trigonal Cd1 S4 Zn3 (P3m1) by GGA-PBEsol -> calculated widest gap near the Fermi level 1.512 eV, calculated gap between filled and empty levels 1.512 eV [lab value: Cd0.25Zn0.75S (alloy, P63mc): band gap 3.2 eV (film, optical absorption)]
Mo3Ru3Co (R3m), (11-20) surface, 5.4 Å film by GGA-PBEsol -> magnetic moment 0.1 μB/atom
RuNiAgAl2 (I4mm), (110) surface, 4.2 Å film by PET-OMat-S (machine-learned potential) -> surface energy 1.6 J/m2
(10-10)-oriented hexagonal Cd1 Pb1 S1 Se1 surface (P6₃mc), 10.7 Å thin film by r2SCAN meta-GGA -> mean distance to the nearest neighbour 2.657 Å, distance between the film's outermost nuclei 11.81 Å, shortest distance between two atoms 2.518 Å
eta-AuSn4 (Ccce), (001) surface, 13.3 Å film by rev-vdW-DF2 -> density of states within about 0.2 eV of the Fermi level 0.564 states/eV per atom
monoclinic Mo4 S3 Se4 Te1 (Cm) by r2SCAN+D3(BJ)-ATM -> calculated widest gap near the Fermi level 0.805 eV, calculated gap between filled and empty levels 0.805 eV
α-CdSO₄ (Pmn2₁) by HSE06 hybrid DFT -> calculated widest gap near the Fermi level 5.309 eV, calculated gap between filled and empty levels 5.309 eV
monoclinic Hf1 Si8 Ti2 Zr1 (Cm), Nb replacing Ti, site fraction 1/4 by r2SCAN meta-GGA -> lattice constant a 7.199 Å, lattice constant b 7.230 Å, lattice constant c 7.334 Å, mean distance from the doped site to its 10 nearest neighbours 2.702 Å, change in volume per atom 0.554 %
Ca12Bi2PSb3O3 (Fmm2) by GGA-PBEsol -> mean distance from P to its 9 nearest neighbours 3.126 Å
TiO₂-II (Pbcn) by r2SCAN meta-GGA -> lattice constant a 4.549 Å, lattice constant b 5.515 Å, lattice constant c 4.909 Å [lab value: a = 4.531, b = 5.501, c = 4.906 Å (powder, on the paper's own axes)]
SiGe (C2/c), (001) surface, 11.1 Å film, hydrogen-capped by GGA-PBEsol -> electron affinity 3.7 eV
hexagonal N2 Ta1 V1 (P-6) by GGA-PBEsol -> density of states within about 0.4 eV of the Fermi level 0.248 states/eV per atom
orthorhombic Co1 Cu1 Ni2 (Pmm2) by EAM (force field) -> lowest optical phonon at the zone centre (negative if imaginary) 132.1 cm⁻¹
rhombohedral I3 La1 (R-3) by DFT-LDA -> volume 44 Å³/atom
CaLaCu4Ge4 (C2/m), neutral Cu vacancy (site 2 of 2), 30-atom cell by GGA-PBE -> density of states within about 0.4 eV of the Fermi level 0.359 states/eV per atom
(010)-oriented orthorhombic Co1 Pt1 Si2 surface (Pmc2₁), 17.7 Å thin film by PET-OMat-S (machine-learned potential) -> surface energy 2.0 J/m2